crystal; symmetry; method; remark; result; measured
ordered ZrTaSi₀.₅Ge₀.₅; #63; GAM; -; energy of formation -0.70 eV/atom; -
BaScPt₂Zn; #119; PBEsol; -; "lowest optical phonon at the zone centre (negative if imaginary) 81.56 cm⁻¹; resistivity from phonons at 300 K (in the basal plane) 32.90 μΩ cm; resistivity from phonons at 300 K (along c) 24.36 μΩ cm; electron-phonon coupling constant λ 0.292; electrons' mean free path at 300 K 6.883 nm"; -
Y₂PtCu; #38; r²SCAN+SOC; -; volume 21.8 Å³/atom; -
NbTi₂CN₂; #38; HISS+SOC; -; calculated band gap 0.00 eV; -
Hf3ZrIn2C2; P3m1; MS-B86bl; -; density of states within about 0.2 eV of the Fermi level 0.254 states/eV per atom; -
TiRhCu₂; #123; PET-MAD-S 1.6 (machine-learned potential); -; bulk modulus 167 GPa; -
NbWV₄; #216; HSE06; -; calculated band gap 0.00 eV; -
Y₂Zn₂AsSbO₂; #99; PBEsol; -; volume 17.8 Å³/atom; -
Sc3As2; R-3m; PET-OMAD-S (machine-learned potential); -; "shear modulus (Hill average) 33.72 GPa; Young's modulus (Hill average) 86.51 GPa; elastic constant C11 98.69 GPa; elastic constant C12 40.06 GPa; elastic constant C13 45.67 GPa; elastic constant C33 149.9 GPa"; -
CuGaC4P2N2; Cmm2; GAM; -; mean electron mass 1.65 m_e; -
BaRhGa₃; #107; TM; -; energy of formation -0.49 eV/atom; -
Sc₂CdO₄; #160; r2SCAN; -; hole mass (harmonic mean over directions) 1.658 m_e; -
MnCdSe₂; #166; PBEsol; -; "elastic constant C33 32.56 GPa; elastic constant C44 -3.72 GPa; largest spin moment on one atom 2.558 μB"; -
Heusler TaRu₂Al; -; r2SCAN; -; "lattice constant a 6.152 Å; density 11.70 g/cm³; mean distance to the nearest neighbour 2.664 Å"; a = 6.13 Å (powder X-ray diffraction)
Ti₂TaMo₃; #35; PET-OMAD-S (machine-learned potential); -; bulk modulus 179 GPa; -
ordered Sn₀.₅Si₀.₅C₃; #156; r2SCAN; without LO-TO splitting; top optical phonon 1186 cm-1; -